fcc Pd, under biaxial strain of +2.25% in the (001) plane by r2SCAN → DOS near EF (about ±0.2 eV) 1.985 states/eV per atom, mean Fermi speed 3.008 10⁵ m/s, free-carrier plasma energy averaged over all directions 7.333 eV, ħω_p,ab 7.337 eV, intraband plasma frequency ωp (E ∥ c) 7.326 eV, direction-averaged resistivity scaling figure of merit (ρ0λ) 4.418 10⁻¹⁶ Ω m²; vs measured: unstrained Pd (Fm-3m): plasma energy = 6.5 eV (crystalline, Drude range up to 0.16 eV, damping 0.16 eV, optical), plasma energy = 5.46 eV (Drude fit by eye to infrared optical constants)
L21 HfCu2Al by LDA → elastic stiffness coefficient c44 79.30 GPa, Voigt-Reuss-Hill Poisson ratio ν_VRH 0.341, polycrystalline P-wave velocity 4.924 km s⁻¹, aggregate shear-wave velocity VS 2.422 km s⁻¹, Debye temperature from elastic constants 336.2 K
WC-type NbN (space group P-6m2), under biaxial strain of -1% in the (11-20) plane by revPBE → DOS near EF (about ±0.2 eV) 0.115 states/eV per atom, free-carrier plasma energy averaged over all directions 1.601 eV, direction-averaged resistivity scaling figure of merit (ρ0λ) 60.45 10⁻¹⁶ Ω m², strain energy per atom 4.979 meV atom⁻¹, avg. in-plane stress (+ = tension) -7.081 GPa; vs measured: NbN (Fm-3m): plasma energy = 7.17 eV (film, 295 K, Drude-Lorentz fit to published optical spectra)
B2NP (space group P3m1), at 3 GPa by PET-OMat-S (machine-learned potential) → volume per atom 9 Å³ per atom